We ran r²SCAN on Pt6Ni3V (space group P21/m, no. 11) and found that its average volume per atom is 13.9 Å3/atom.

We ran r²SCAN on RuMgTeO6 (space group P42nm, no. 102) and found that its average volume per atom is 10.8 Å3/atom.

As measured, Ag3Sb (Pmmn) has a volume of 19.03 Å³/atom (diffraction). When Ag3Sb (space group Pmmn, no. 59) is calculated with r²SCAN, the average volume per atom is 19.5 Å3/atom.

When Sn5In4 (space group C2/m, no. 12) is calculated with r²SCAN, the average volume per atom is 27.2 Å3/atom.

When Cs2LiCrS4 (space group Fddd) is calculated with r2SCAN+rVV10, the average volume per atom is 29.0 Å3/atom.

When C16H20FeLiN (space group P-1, no. 2) is calculated with r2SCAN+rVV10, the average volume per atom is 8.2 Å3/atom.

When VCs2Br2Cl4 (space group I4/mmm, no. 139) is calculated with r2SCAN+U+rVV10, the average volume per atom is 30.2 Å3/atom.

We ran r²SCAN on AlGaZrMg (space group Pmmm, no. 47) and found that its average volume per atom is 18.0 Å3/atom.